Calculated properties

## tetragonal TiRh4Zn2Ge (P4/mmm, No. 123), +2% isotropic strain within the (001) plane
MGGAC results
mean density of states in a window of roughly ±0.2 eV centred on E_F: 0.330 states/eV per atom

## NiPdPt6Ge4 (Pm)
optPBE-vdW results
volume: 15.9 Å3/atom

## rhombohedral Co4Pd (R-3m, No. 166), ferromagnetic
GGA-PBEsol results
volume: 11.4 Å3/atom

## Sc5C3N (P63mc)
r²SCAN results
compression modulus: 125 GPa

## dipotassium monoxide, 2D form
optB88-vdW results
valence band maximum below the vacuum level: 1.36 eV

## CrN2 (P-6m2)
GGA-PBEsol results
single-crystal elastic constant C13: 163.6 GPa
single-crystal elastic constant C33: 1229 GPa
single-crystal elastic constant C44: 265.0 GPa
Hill-averaged Poisson ratio: 0.206
longitudinal sound velocity v_l (polycrystalline): 10.98 km s⁻¹
speed of sound (shear waves, polycrystal): 6.679 km s⁻¹

## trigonal Mo2VS4Se2 (P3m1, No. 156)
r2SCAN+D3(BJ) results
maximum local spin moment: 1.069 Bohr magnetons

## rhombohedral Pb3Zn2SeTe4 (R3m, No. 160)
GGA-PBEsol results
E_form: -0.29 eV atom⁻¹

## orthorhombic Sc8BiSbTe6 (Fmm2, No. 42), +1% strain applied along the [010] axis
r²SCAN results
lattice parameter along the a axis: 8.382 angstrom
unit-cell edge length b: 13.75 angstrom
c-axis length: 14.51 angstrom
D_calc: 5.784 g cm⁻³
average distance from each atom to its closest neighbor: 2.944 angstrom
shortest Bi–neighbor distance in the first coordination shell: 2.973 angstrom

## CsTlCu2Br4 (I222), on the lattice of CsTlCu2Cl4
GGA-PBEsol results
remark: doubtful
electron band mass: 2.98 m_e

## orthorhombic Sc2GeSe (Cmcm, No. 63)
SOGGA11 results
volume: 20.3 Å3/atom

## trigonal Ni5Al3 (P3m1, No. 156), spin polarization neglected
r²SCAN results
mean density of states in a window of roughly ±0.4 eV centred on E_F: 1.175 states/eV per atom

## trigonal NiCu10Al3 (P3m1, No. 156)
EAM (force field) results
remark: without LO-TO splitting
highest phonon wavenumber at q = 0 (without LO–TO splitting): 283 cm-1

## trigonal WMo2S2Se2Te2 (P3m1, No. 156), -1% isotropic strain within the (0001) plane
r2SCAN+D3(BJ) results
lattice parameter along the a axis: 3.287 angstrom
c-axis length: 20.52 angstrom
D_calc: 7.377 g cm⁻³
average distance from each atom to its closest neighbor: 2.545 angstrom
shortest Te–neighbor distance in the first coordination shell: 2.682 angstrom
longest Te–X distance (X = first-shell neighbor): 2.682 angstrom

## trigonal LaLuCu2O4 (P-3m1, No. 164)
r²SCAN results
single-crystal elastic constant C33: 259.0 GPa
single-crystal elastic constant C44: 11.71 GPa
Hill-averaged Poisson ratio: 0.386
longitudinal sound velocity v_l (polycrystalline): 4.990 km s⁻¹
speed of sound (shear waves, polycrystal): 2.150 km s⁻¹
Debye temperature (elastic): 284.8 K

## monoclinic Ba2Ru3O8 (C2/m, No. 12), biaxially strained by -3.6% in the (001) plane, cell otherwise fixed
GGA-PBEsol results
mean density of states in a window of roughly ±0.4 eV centred on E_F: 0.629 states/eV per atom
strain energy E_s: 30.19 meV atom⁻¹
half-trace of the in-plane stress tensor (compression negative): -9.452 GPa

## triclinic C10H12N2 (P-1, No. 2)
r2SCAN+D3(BJ) results
remark: doubtful: two programs disagree under rVV10
volume: 8.5 Å3/atom
experiment: volume = 8.84 Å³/atom (100 K, diffraction)

## tetragonal lanthanum metal (I4/mmm, No. 139)
HSE results
mean density of states in a window of roughly ±0.4 eV centred on E_F: 1.413 states/eV per atom

## tetragonal ordered ZnSn0.5Si0.5P2 (I-4, No. 82)
PET-OMat-S (machine-learned potential) results
Hill-averaged shear modulus G_H: 46.70 GPa
VRH-averaged elastic modulus E: 115.4 GPa
single-crystal elastic constant C11: 114.2 GPa
single-crystal elastic constant C12: 50.22 GPa
single-crystal elastic constant C13: 52.30 GPa
single-crystal elastic constant C33: 115.8 GPa

## hexagonal PdPtNi6 (P-6m2, No. 187), AFM, alternating (0001) planes
r²SCAN results
mean density of states in a window of roughly ±0.2 eV centred on E_F: 1.953 states/eV per atom
DOS spin polarization near E_F: -9.38 %
maximum local spin moment: 0.713 Bohr magnetons

## orthorhombic MgCuAgI4 (Ama2, No. 40)
HSE results
computed energy gap: 3.28 eV

## rhombohedral SrBiFeNbO6 (R3, No. 146), -1.5% isotropic strain within the (0001) plane
rSCAN results
maximum local spin moment: 3.635 Bohr magnetons

## trigonal SnVMoS6 (P3m1, No. 156), at a pressure of 1 GPa
rev-vdW-DF2 results
lattice parameter along the a axis: 3.392 angstrom
c-axis length: 16.91 angstrom
D_calc: 4.511 g cm⁻³
average distance from each atom to its closest neighbor: 2.452 angstrom
shortest Mo–neighbor distance in the first coordination shell: 2.451 angstrom
longest Mo–X distance (X = first-shell neighbor): 2.451 angstrom

## tetragonal Ge2W (I4/mmm, No. 139)
AM05 results
remark: doubtful: it includes the strain energy of another functional's geometry
E_form: -0.04 eV atom⁻¹

## rhombohedral RuNiF6 (R-3, No. 148)
r²SCAN results
E_form: -2.08 eV atom⁻¹

## tetragonal dimanganese boride (I4/mcm, No. 140), under uniaxial strain of +3% in the [100] direction, other dimensions fixed
AM05 results
mean density of states in a window of roughly ±0.2 eV centred on E_F: 0.823 states/eV per atom

## hexagonal RuSn8 (P-62m, No. 189)
PET-OMat-S (machine-learned potential) results
single-crystal elastic constant C44: 16.10 GPa
Hill-averaged Poisson ratio: 0.428

## monoclinic SrAuO2 (C2/m, No. 12), -0.5% strain applied along the [010] axis
HSE results
electron band mass: 0.54 m_e

## orthorhombic NiZn2O4 (Imma, No. 74), -2.25% isotropic strain within the (010) plane
HSE results
remark: doubtful
computed lowest direct bandgap: 0.954 eV

## orthorhombic ordered Ge0.5Si0.5O2 (Cmmm, No. 65)
rigid-ion Morse (force field) results
Hill-averaged shear modulus G_H: 150.4 GPa
VRH-averaged elastic modulus E: 385.6 GPa
Hill-averaged Poisson ratio: 0.282
longitudinal sound velocity v_l (polycrystalline): 9.815 km s⁻¹
speed of sound (shear waves, polycrystal): 5.409 km s⁻¹
Debye temperature (elastic): 867.1 K

## MgCeRu2P2 (P-3m1)
HSE results
E_form: -0.90 eV atom⁻¹

## tetragonal VFe2Ge (I4/mmm, No. 139)
OFR2 results
computed energy gap: 0.00 eV